Simulation summary

When CrCl3 (C2/m) is measured, the optical gap is 3.1 eV (monoclinic layered, optical transmission). According to G₀W₀@r2SCAN+U, monoclinic CrCl₃ (on the r2SCAN+U+rVV10 structure) has a calculated band gap Eg of 4.33 eV.
At the DFT-PBEsol level, jeppeite (Ti₆K₂O₁₃) shows a ΔEf of -3.02 eV per atom.
According to revTPSS, Fe₂Ge₃ in P-4c2 has a calculated band gap Eg of 0.17 eV.
At the revPBE+D3 level, CeTe₃ in Cmcm shows a compressional wave velocity vp of 3.48 km/s, a S-wave velocity VS of 1.97 km/s and a Debye characteristic temperature of 209 K.
As measured, Ba2V2Te2O11 (P21/m) has a volume of 16.18 Å³/atom (293 K, diffraction). According to revPBE+D3, Ba2V2Te2O11 in P21/m has a cell volume per atom of 16.4 A^3/atom.
In experiments on OsSi (P213), the volume is 13.22 Å³/atom (diffraction). At the PBE0 level, FeSi-type OsSi in P213 shows a cell volume per atom of 13.3 A^3/atom.
At the PBE0 level, GaMo4S8 in F-43m shows a calculated smallest direct gap of 1.59 eV.
In the lab, Sb2O5 (C2/c) shows a formation enthalpy of -232 kcal/mol (298 K). According to PET-MAD (a learned potential that was trained on r2SCAN), at its own relaxed structure and not DFT's, Sb₂O₅ in C2/c has a ΔEf of -1.39 eV per atom.
In experiments on Nb6K4O17 (Pna21), the band gap is 3.3 eV (layered photocatalyst). At the G₀W₀@HSE06 level, Nb₆K₄O₁₇ in Pna2₁ (on the r2SCAN structure) shows a calculated band gap Eg of 5.11 eV.
Experiment gives InP (F-43m) a band gap of 1.42 eV (zincblende). At the vdW-DF3-opt2 level, zinc-blende InP shows a calculated smallest direct gap of 0.42 eV.
In experiments on Cu2CeSi2 (I4/mmm), a = 4.094, c = 9.93 Å (ThCr2Si2 type, 298 K). At the revTPSS level, Cu₂CeSi₂ in I4/mmm shows a lattice parameter a of 4.031 Å and a cell parameter along the c axis of 9.694 Å.
Measurements on CdCl2 (R-3m) find a = 3.854, c = 17.46 Å (hexagonal). At the vdW-DF2 level, CdCl₂ in R-3m shows a lattice parameter a of 3.991 Å and a cell parameter along the c axis of 17.788 Å.
According to DFT-PBEsol, Bi₃TeO₉B in P6₃ has a ΔEf of -1.50 eV per atom.
According to DFT-PBE, kagome Sn₂Fe₃ in R-3m has a ΔEf of 0.01 eV per atom.
At the r2SCANh level, Li2EuGeS4 in I-42m (on the r2SCAN structure) shows a calculated smallest direct gap of 1.42 eV.
Experimentally, PtSb2 (Pa-3) has a formation enthalpy of -159.6 kJ/mol (powder, high-temperature direct synthesis calorimetry). According to HSE06, corrected for spin-orbit coupling, pyrite-type PtSb₂ has a ΔEf of -0.60 eV per atom.
In experiments on CsBr (Pm-3m), the bulk modulus is 16 GPa (cubic, 293 K, polycrystal average from single-crystal data). At the rev-vdW-DF2 level, CsCl-type CsBr shows a K0 of 16 GPa.
At the MS2 level, Ca₅B₃O₉F in Cm shows a ΔEf of -3.05 eV per atom.
When NaBrO3 (P213) is measured, a = 6.711 Å (gamma-irradiated to 19.94 Mrad, X-ray symmetric focusing camera). According to r2SCANh, NaBrO3 in P213 has a lattice parameter a of 6.654 Å.
Experimentally, ZnKF3 (Pm-3m) has an electronic permittivity of 2.34 (cubic perovskite). According to DFT (r2SCAN), perovskite ZnKF₃ in Pm-3m has an electronic contribution to the dielectric constant of 2.25.
According to r2SCAN0, Sr-åkermanite (MgSr₂Si₂O₇) (on the r2SCAN structure) has a calculated smallest direct gap of 7.71 eV.
In the lab, ScF3 (Pm-3m) shows a formation enthalpy of -389.4 kcal/mol (298 K). According to r2SCAN+D4, cubic ScF₃ has a ΔEf of -4.28 eV per atom.
According to r2SCAN+D4, B2 AuY has a ΔEf of -0.91 eV per atom.
According to SCAN, InTi₂C in P6₃/mmc has a cell volume per atom of 14.9 A^3/atom.